Calculated properties

rhombohedral Pb3SnS3Se (R3m) by PET-OMAD-S (machine-learned potential) -> elastic constant C44 45.34 GPa, Poisson's ratio from the Hill-averaged bulk and shear moduli 0.300, vL (polycrystal) 3.403 km/s, polycrystalline transverse sound velocity 1.819 km/s, Debye temperature ΘD from the average sound velocity 204.6 K
La2NiCuGe2 (P-6m2) by DFT-HSE06 -> average DOS within approximately ±0.2 eV of the Fermi level 0.360 states/eV per atom
tetragonal Mg5CdPt4Au2 (I4/mmm) by MACE-MPA-0 (machine-learned potential) (remark: without LO-TO splitting) -> highest-frequency Γ mode without LO–TO splitting 284 1/cm
tetragonal Ca2ZnO2ClBr (I4mm) by DFT-PBEsol -> K0 50 GPa
tetragonal Mo4PdSi5 (P4/mmm) by DFT-PBEsol -> average volume per atom 13.8 Å³/atom
rhombohedral Pb3Ge11 (R3m) by SOGGA (remark: doubtful: it includes the strain energy of another functional's geometry) -> E_f 0.19 eV per atom
monoclinic SrTiP2O8 (C2/m) by DFT-r2SCAN -> average volume per atom 12.9 Å³/atom [experiment: SrTiP2O8 (C2/c): volume = 12.90 Å³/atom (293 K, diffraction)]
trigonal In3NAsSb (P3m1), -0.5% uniaxial strain along [1-100] by TM -> average DOS within approximately ±0.2 eV of the Fermi level 0.173 states/eV per atom